Computed values

Q: What does r²SCAN+U give for MnTcO3 (space group P-1)?
A: The volume is 11.2 Å³ per atom.

Q: What does r²SCAN+rVV10 give for orthorhombic SnMgSrF₆ (space group Cmc2₁)?
A: The volume is 15.8 Å³ per atom.

Measurements on VLiRb2O4 (Cmc21) find a volume of 17.05 Å³/atom (diffraction).
Task: estimate the PBE result for orthorhombic VLiRb₂O₄ (space group Cmc2₁).
Answer: volume 17.7 Å³ per atom

Experiment gives BiAgSe2 (R-3m) a volume of 24.77 Å³/atom (diffraction).
Task: estimate the r²SCAN+rVV10 result for hexagonal BiAgSe₂ (space group P6₃mc).
Answer: volume 24.6 Å³ per atom

Q: What does r2SCAN give for Cr2SbAsO6 (space group R3)?
A: The volume is 14.3 Å³ per atom.

Task: estimate the HSE06 result for monoclinic ReLaO₂N₂ (space group C2/c).
Answer: volume 14.5 Å³ per atom

Q: What does r2SCAN give for cubic MnSr₂SbO₆ (space group Fm-3m)?
A: The volume is 12.4 Å³ per atom.

Task: estimate the r2SCAN result for tetragonal Be₂BPN₄ (space group I-42m).
Answer: volume 7.2 Å³ per atom

Q: What does r2SCAN give for UBO4 (space group I41/amd)?
A: The volume is 10.7 Å³ per atom.

Q: What does r2SCAN give for monoclinic Ir₂Ni₂ReW (space group P2₁/m)?
A: The volume is 13.3 Å³ per atom.

Task: estimate the r²SCAN+U result for monoclinic NiCuO₂ (space group C2/m).
Answer: volume 9.5 Å³ per atom

As measured, AlLaO3 (R-3c) has a volume of 11.05 Å³/atom (diffraction).
Task: estimate the r2SCAN result for rhombohedral perovskite AlLaO₃.
Answer: volume 10.9 Å³ per atom

Q: What does r²SCAN+U+rVV10 give for triclinic Mn₃MgNCl₅ (space group P-1)?
A: The volume is 19.2 Å³ per atom.

Measurements on Na2Te (Fm-3m) find a volume of 32.42 Å³/atom (diffraction).
Q: What does r2SCAN give for antifluorite Na₂Te?
A: The volume is 32.1 Å³ per atom.

Q: What does r2SCAN give for triclinic LiClO₄·H₂O (space group P1)?
A: The volume is 10.0 Å³ per atom.

Q: What does r²SCAN+rVV10 give for V6SeS11 (space group Pmn21)?
A: The volume is 17.9 Å³ per atom.

As measured, ReO3 (Pm-3m) has a volume of 13.02 Å³/atom (diffraction).
Task: estimate the PBE result for hexagonal ReO₃ (space group P6/mmm).
Answer: volume 14.8 Å³ per atom

Task: estimate the r2SCAN result for MoMn2FeAs2 (space group P-4m2).
Answer: volume 15.2 Å³ per atom

Task: estimate the HSE06 result for tetragonal YLiSiO₄ (space group I-4).
Answer: volume 10.9 Å³ per atom

Task: estimate the r2SCAN result for orthorhombic Tl₂Ba (space group Imma).
Answer: volume 34.3 Å³ per atom

Q: What does PBE give for chalcopyrite CuBSe₂ (space group I-42d)?
A: The volume is 17.3 Å³ per atom.

Q: What does r2SCAN give for rhombohedral ReCaN₃ (space group R3c)?
A: The volume is 12.2 Å³ per atom.

Task: estimate the r²SCAN+rVV10 result for Sr2AgO2I (space group R-3m).
Answer: volume 24.4 Å³ per atom

Task: estimate the r²SCAN+rVV10 result for Na2CdGeSe4 (space group I-4).
Answer: volume 27.7 Å³ per atom